Calculated properties

When a nitrogen substitutional on boron in B₂Ir₅Mg₂Ti (No. 127) (1/8 substitution) is calculated with r²SCAN, the near-Fermi-level density of states (DOS, window half-width ≈ 0.4 eV) is 0.196 states/eV per atom.
We ran PET-OMat-S (machine-learned potential) on ZrRuRhGa (F-43m) and found that its lowest q = 0 optical phonon frequency ν_opt (minus sign if imaginary) is 172.5 cm^-1.
We ran r²SCAN on a neutral O vacancy in UOTe (P4/nmm) (24-atom cell) and found that its spin polarization P close to the Fermi level is 92.42 %, its M_tot per cell is 17.98 Bohr magnetons and its largest on-site spin moment is 2.296 Bohr magnetons.
When the (101) surface of Sr3Ti2O6 (I4/mmm) (7.6 Å film) is calculated with GGA-PBEsol, the near-Fermi-level density of states (DOS, window half-width ≈ 0.2 eV) is 0.515 states/eV per atom.
When FOSm (No. 62) is calculated with GGA-PBEsol, the cell length a is 6.141 Å, the unit-cell parameter b is 3.703 Å, the c-axis length is 6.829 Å, the ρ_calc is 7.928 g/cc, the mean NN distance is 2.315 Å and the shortest interatomic distance is 2.269 Å. Experiment gives it a = 6.244, b = 3.769, c = 6.895 Å (single crystal, single-crystal X-ray diffraction, on the paper's own axes). Experiment gives FOSm (phase not stated) a density of 7.17 g/cm³.
We ran r²SCAN on a neutral vacancy on the selenium sublattice (site 2 of 2) in Ge₇S₂Se₂Te₃ (No. 8) (56-atom simulation cell) and found that its mean outward NN displacement Δr around the defect is -0.091 Å and its largest atomic shift in the host crystal is 0.258 Å.
We ran LDA on HfN₂OZr (No. 107) (remark: doubtful: it includes the strain energy of another functional's geometry) and found that its formation energy from the elements is -2.49 eV per atom.
When a sulfur substitutional on iodine in ClCr₂ISe₂ (No. 25) (1/4 substitution) is calculated with r2SCAN+rVV10, the substitutional energy is 0.87 eV.
When AlCr₂Fe (No. 216) is calculated with r²SCAN (remark: doubtful), the magnetization M is 0.25 μ_B/atom.
When GaInTe₃ (No. 9) is calculated with HSE, the cell length a is 7.510 Å, the unit-cell parameter b is 13.07 Å, the c-axis length is 7.522 Å, the ρ_calc is 5.445 g/cc, the mean NN distance is 2.643 Å and the lattice parameter β (conventional cell) is 110.4 deg.
When a cerium substitutional on lanthanum (next to 12 Al and 4 Ga) in Al₇GaLa₂ (No. 99) (1/8 substitution) is calculated with GGA-PBEsol, the spin polarization P close to the Fermi level is 17.09 %.
When the AuNi₂PtSc₄(101̄0) surface (No. 166) (6.6 Å slab) is calculated with HSE, the near-Fermi-level density of states (DOS, window half-width ≈ 0.2 eV) is 0.512 states/eV per atom.
When a slab model of the (101) surface of Au₅Co (~11 Å thick ({331} of the parent cubic lattice), outermost Au replaced by Ag) is calculated with r²SCAN, the magnetization M is 0.33 μ_B/atom.
When half-Heusler CoGeNb is calculated with GGA-PBEsol, the longitudinal sound velocity vl (polycrystalline) is 6.391 km/s, the isotropic aggregate VS is 3.566 km/s and the Debye temperature from elastic wave velocities is 479.8 K.
We ran LDA on Mo and found that its near-Fermi-level density of states (DOS, window half-width ≈ 0.4 eV) is 0.701 states/eV per atom.
When a tellurium substitutional on iodine (3-fold site) in Cs₂I₅Li₃ (No. 12) (20% Te substitution) is calculated with HSE, the cell length a is 16.55 Å, the unit-cell parameter b is 4.880 Å, the c-axis length is 10.55 Å, the average nearest-neighbor distance at the 3-coordinate dopant site is 2.823 Å and the volumetric strain based on volume per atom is -0.283 %.